{"compound": "U2Pd2Sn", "space_group": "P4/mbm, no. 127", "method": "BLYP", "calculated band gap [eV]": 0.00, "observed": "band gap = 0 eV (a metal, no gap)"}
{"compound": "Pu2Co", "space_group": "P-62m", "system": "+3.6% biaxial strain in the (0001) plane", "method": "SOGGA", "calculated band gap [eV]": 0.00}